crystal, space group, experiment, method, average volume per atom [Å3/atom]
Li4AuN, R-3m, -, r2SCAN+rVV10, 13.0
Li2HgO2, I4/mmm, -, r2SCAN+D4, 13.8
MgH3SCl3, Pm, -, HSE06 hybrid DFT, 16.4
tetragonal lithium indium oxide, -, -, GGA-PBE, 11.4
VCrH4, P4/mmm, -, r2SCAN meta-GGA, 6.4
ZnHf(CN2)3, P-6c2, -, r2SCAN meta-GGA, 13.1
rubidium tetrachlorozincate, Pnma, volume 30.21 Å³/atom (diffraction), r2SCAN+rVV10, 29.3
LiNiSn, P63/mmc, -, GGA-PBEsol, 14.9